Computed values

Compound	Symmetry	System	measured	Functional	Result
Hf2NbAl	Cmcm	-	-	r²SCAN	distance from Hf to its farthest first-shell neighbor 3.302 Å
Mo2CrNbN4	P-3m1	-	-	HSE12s	DOS near EF (about ±0.2 eV) 0.137 states/eV per atom; G_VRH 245.8 GPa; Young's modulus (Voigt–Reuss–Hill average) 597.5 GPa; C11 665.1 GPa; C12 212.2 GPa; C13 147.3 GPa
Ag2Au3Cu	#156	-	-	GGA-PBEsol	mean atomic volume 16.3 Å³/atom
Bi2OS2	#129	pressure: 8 GPa	Bi2OS2 (P4/nmm): optical gap = 0.99 eV (from a Tauc plot that assumes a direct transition, at an unstated temperature, by diffuse reflectance, on a powder)	rev-vdW-DF2	calculated E_gap 0.74 eV
GeO6Pd2	#12	-	-	MS-PBEl	average electron effective mass 0.99 m_0
BaTiTe3	P3m1	-	-	GGA-PBEsol	mean atomic volume 32.4 Å³/atom
CSi13	#44	pressure: 20 GPa	-	MEAM (force field)	mean atomic volume 16.1 Å³/atom
β-gallium selenide	-	-	smallest direct gap = 1.97 eV (powder, diffuse reflectance)	B3LYP	calculated direct gap Eg,dir 2.178 eV; median optical excitation energy 5.902 eV